rhombohedral Sn<sub>2</sub>CaSrN<sub>4</sub> (R-3m) by r2SCAN+rVV10 => theoretical density 6.42 g cm⁻³, formation energy ΔE<sub>cp</sub> relative to the most competing phases 32 meV/atom, cohesive energy (E<sub>coh</sub>) 4.38 eV per atom
beta-lanthanum disulfide by r2SCAN => mean atomic volume 23.3 A^3/atom; vs measured: volume = 22.93 Å³/atom (diffraction)
orthorhombic neodymium(III) telluride (Pnma) by HSEsol (remark: 4f moments left out) => magnetization M 0.00 Bohr magnetons per atom
cubic BiAgLi<sub>2</sub> (F-43m), compare: mixture by RPBE against the same mixture => RPBE energy relative to the mixture of competing phases 1 meV/atom
tetragonal SnCoSc (I4/mmm) by r2SCAN => mean atomic volume 19.0 A^3/atom
rhombohedral InMnKS<sub>3</sub> (R3m) by r2SCAN => E<sub>f</sub> -1.12 eV per atom
orthorhombic Gd<sub>2</sub>RbCl<sub>7</sub> (Cmmm) by r2SCAN => magnetization M 0.00 Bohr magnetons per atom
orthorhombic InMgPTe (Pmn2<sub>1</sub>) by HSEsol => magnetization M 0.00 Bohr magnetons per atom
rhombohedral AlYH<sub>6</sub> (R-3m) by r2SCAN => E<sub>f</sub> -0.36 eV per atom
orthorhombic ferric oxide (Pna2<sub>1</sub>) by r2SCAN+U => theoretical density 4.97 g cm⁻³; vs measured: Fe2O3 (hematite, R-3c): density = 5.2 g/cm³ (298 K)
cubic NbInF<sub>6</sub> (Fm-3m) by PBE => theoretical density 2.50 g cm⁻³, formation energy ΔE<sub>cp</sub> relative to the most competing phases -89 meV/atom, cohesive energy (E<sub>coh</sub>) 4.88 eV per atom
monoclinic NbBiBa<sub>2</sub>N<sub>2</sub> (P2<sub>1</sub>/m) by r2SCAN+rVV10 => mean atomic volume 26.5 A^3/atom